{"formula": "Fe5Co3", "sg": "No. 65", "xc": "r2SCAN", "heat of formation [eV/atom]": -0.18}
{"formula": "Mn2VGa", "sg": "No. 225", "xc": "PBE", "atomic volume [Å³ per atom]": 12.3, "expt.": "volume = 14.15 Å³/atom (diffraction)"}
{"formula": "Ca3ZnCoO6", "sg": "R-3c", "xc": "r²SCAN+U", "theoretical Eg^dir [eV]": 1.64}
{"formula": "CaLa2P2", "sg": "No. 139", "xc": "r2SCAN", "heat of formation [eV/atom]": -1.42}
{"formula": "MnCrBr6", "sg": "Fdd2", "xc": "r²SCAN+U", "ρ [g/cm3]": 4.27, "ΔE vs. competing phases [meV per atom]": 46}
{"formula": "Al3VO6", "sg": "No. 2", "xc": "r²SCAN+U", "ΔE vs. competing phases [meV per atom]": 22}
{"formula": "Cd3AsSe4Br", "sg": "No. 186", "xc": "HSE06", "theoretical Eg^dir [eV]": 2.90}
{"formula": "Ba2SmReO6", "sg": "No. 225", "xc": "PBE", "remark": "4f levels left out", "theoretical band gap Eg [eV]": 0.00}
{"formula": "MnNi3Be4", "sg": "R-3m", "xc": "r²SCAN+rVV10", "atomic volume [Å³ per atom]": 9.0}
{"formula": "Ca3BeTiN4", "sg": "No. 5", "xc": "r2SCAN", "atomic volume [Å³ per atom]": 13.0}
{"formula": "MnFe6NiN2", "sg": "No. 225", "xc": "r2SCAN", "ρ [g/cm3]": 7.25, "ΔE vs. competing phases [meV per atom]": 124, "cohesive energy Ec [eV/atom]": 4.60, "N(EF) [per eV per atom]": 0.68}
{"formula": "NaAg2F4", "sg": "I4/mmm", "xc": "r2SCAN", "heat of formation [eV/atom]": -1.71}
{"formula": "ScAsO4", "sg": "No. 88", "case": "nonmagnetic calculation", "xc": "r2SCAN", "atomic volume [Å³ per atom]": 10.3}
{"formula": "RbSbAsF7", "sg": "No. 4", "xc": "r²SCAN+D3", "heat of formation [eV/atom]": -2.54}
{"formula": "AlB2-type LuB2", "case": "nonmagnetic calculation", "xc": "r2SCAN", "bulk elastic modulus [GPa]": 183}
{"formula": "PbHfCl6", "sg": "No. 163", "xc": "r²SCAN+rVV10", "total magnetic moment per atom [μ_B/atom]": 0.00}